Li5Bi(10-10) slab in R32, rhombohedral, 6.1 Å film
functional: PBE
average nearest-neighbor distance: 2.831 Å
film thickness t from the outermost nuclear positions: 5.965 Å
minimum interatomic distance: 2.623 Å

CrSiTe3 in R-3, rhombohedral, 2D form, 2 layers
functional: HSE06
largest local spin magnetic moment μ_spin: 3.391 μB

WMoSe3Te in P2/m, sheet, 1 layer
functional: MACE-MPA-0+D3(BJ) (machine-learned potential)
E_form: -0.4 eV atom⁻¹

MgAlB4 in Immm, orthorhombic, v_Mg^0 center, 24-atom cell, from the pure elements
functional: PET-OMAD-S (machine-learned potential)
E_form: 1.9 eV

Fe2Co5(100) slab in C2/m, monoclinic, 8.1 Å film
functional: PET-OMat-S (machine-learned potential)
surface energy σ: 2.4 J/m2

wurtzite AlN in P63mc, Cd substituting for Al, 1 in 36
functional: r2SCAN
unit cell dimension a: 3.117 Å
c: 5.012 Å
mean dopant–neighbour distance over the 4 closest atoms: 2.160 Å
ΔV/V (per-atom volumes): 1.327 %

Si2CO2 in I-4m2, sheet, 2 layers
functional: r²SCAN+rVV10
valence band maximum below the vacuum level: 7.4 eV

NiSbSe in P213, cubic
functional: MACE-MPA-0 (machine-learned potential)
volume: 19 Å^3/atom
measured: volume = 18.79 Å³/atom (diffraction)

GeSi2N4(001) slab in P21/m, monoclinic, 13.6 Å film
functional: PBEsol
calculated electronic band gap: 3.1 eV

1T-PtTe2
functional: PBE
unit cell dimension a: 4.086 Å
c: 5.370 Å
measured: a = 4.018, c = 5.212 Å (CdI2 type)

SnGe3Se2Te2 in Pm, monoclinic
functional: PBEsol
remark: doubtful: the gap is so narrow that the bands may be inverted
hole effective mass m_h* harmonically averaged over directions: 0.130 m0

ScIn3N4 in Pm-3m
functional: r2SCAN
calculated electronic band gap: 0.6 eV

Li4Cu2AgAl in R-3m, rhombohedral
functional: PBEsol
unit cell dimension a: 4.255 Å
c: 21.01 Å
mass per unit volume: 4.382 g/cc
average nearest-neighbor distance: 2.566 Å
minimum interatomic distance: 2.541 Å

TaTe4 in P4/mcc
functional: r2SCAN
volume: 30 Å^3/atom
measured: TaTe4 (P4cc): volume = 28.89 Å³/atom (diffraction)

MgMnN2(110) slab in I-42d, tetragonal, 4.8 Å film
functional: PBEsol
remark: doubtful
work function φ: 4.1 eV

SnSi2(100) slab in I41/amd, tetragonal, 6.1 Å film, hydrogen-capped
functional: HSEsol
EA: 3.4 eV

Ga5P4As in I-4, tetragonal
functional: rSCAN
remark: doubtful: it includes the strain energy of another functional's geometry
E_form: -0.5 eV atom⁻¹

SnSiS2Se2 in C2
functional: PBEsol
remark: doubtful
electron effective mass: 0.31 m0

InGa2AlO6 in R3, rhombohedral, Ga_Al^0 center, 40-atom cell
functional: HSE06@PBE
calculated maximum gap around the Fermi energy: 3.916 eV
calculated highest occupied to lowest unoccupied eigenvalue gap: 3.916 eV

TiC in P63/mmc, neutral C vacancy, 32-atom cell
functional: PBEsol
N(E) within ~0.4 eV of E_F: 0.234 states/eV per atom

GaAlN2 in P3m1, trigonal, C_N center (next to 1 Al and 3 Ga), 1 in 16
functional: PBEsol
calculated maximum gap around the Fermi energy: 2.231 eV
calculated highest occupied to lowest unoccupied eigenvalue gap: 0.000 eV

W2S3Se in P3m1, trigonal
functional: HSE06@PBE
calculated maximum gap around the Fermi energy: 1.316 eV
calculated highest occupied to lowest unoccupied eigenvalue gap: 1.316 eV

BP in P3m1, trigonal, O_P center (site 1 of 2), 1 in 18
functional: vdW-DF2
remark: doubtful: it includes the strain energy of another functional's geometry
ΔE_sub: 0.2 eV

Pt2PdNiSi4 in Pm, monoclinic, Fe_Ni center, 1 in 4
functional: r2SCAN
N(E) within ~0.4 eV of E_F: 0.261 states/eV per atom

ZnTiO3(010) slab in Pna21, orthorhombic, 10.2 Å film
functional: r2SCAN
EA: 3.9 eV

GeS, 2D form
functional: HSEsol
EA: 3.0 eV

CuBiOTe in P4/nmm, tetragonal, v_Bi^0 center, 32-atom cell, from the pure elements
functional: PBE
E_form: 0.2 eV

MgGeN2 in R-3m, rhombohedral, v_Mg^0 center, 28-atom cell, from the pure elements
functional: PBE
E_form: 4.9 eV

InAlSb2 in R3m, Sn substituting for Sb (next to 3 Al and 1 In), 1 in 14
functional: PET-MAD-S 1.6 (machine-learned potential)
ΔE_sub: 1.0 eV

Si(001) slab in C2/m, monoclinic, 20.4 Å film, hydrogen-capped
functional: PBEsol
EA: 4.1 eV

Ba2SnO4(001) slab in I4/mmm, tetragonal, 13.4 Å film
functional: PBEsol
valence band maximum below the vacuum level: 3.7 eV

Ga4AlAs5(100) slab in Imm2, orthorhombic, 6.0 Å film
functional: r2SCAN
average nearest-neighbor distance: 2.439 Å
film thickness t from the outermost nuclear positions: 4.477 Å
minimum interatomic distance: 2.424 Å